Simulation summary

formula; symmetry; system; theory; result; expt.
Ba₂ZnPBi; No. 36; -; PET-OMat-S (machine-learned potential); formation energy -0.78 eV atom⁻¹; -
SnLa₂BaO₆; No. 148; -; DFT-PBEsol; electron effective mass m* 0.46 m_0; -
C₁₇H₁₀N₅O₈Se₄; No. 2; -; HSE12s; calculated band gap 0.98 eV; -
Bi₂FeSr₃O₉; No. 164; -; hybrid DFT (HSE06); formation energy -1.82 eV atom⁻¹; -
ordered Al₄.₅Ga₁.₅N; No. 164; -; r²SCAN+D3(BJ); atomic volume 15.3 A^3/atom; -
Al₃Ga₃In₂Sb₈; No. 156; -; PET-OMat-S (machine-learned potential); incompressibility 43 GPa; -
GaAgTe₂; No. 115; -; vdW-DF-cx; incompressibility 58 GPa; GaAgTe2 (I-42d): bulk modulus = 41.21 GPa (powder)
VZrN₂; No. 156; -1% biaxial strain in the (0001) plane; DFT (r2SCAN); "a 3.098 angstrom; length of lattice vector c 14.86 angstrom; mass density 6.864 g/cc; avg. NN distance r_NN 2.149 angstrom; distance from zirconium to the closest atom in its first coordination shell 2.211 angstrom; maximum distance from Zr to its first-shell neighbors 2.248 angstrom"; -
Sr2AuPd3Ga4; P-4m2; -; DFT (r2SCAN); "mass density 7.917 g/cc; avg. NN distance r_NN 2.719 angstrom; a 4.473 angstrom; length of lattice vector c 10.17 angstrom; avg. NN distance at the Au site (4 neighbors) 2.580 angstrom"; -
GaInAl2N4; C2/m; +1.5% uniaxial strain along [001]; CAM-B3LYP; calculated band gap 6.35 eV; -
Co2Ni2SnGe; Pmc21; -; DFT-PBEsol; atomic volume 12.3 A^3/atom; -
La3C2; R-3m; at 5 GPa; SG4; atomic volume 21.9 A^3/atom; -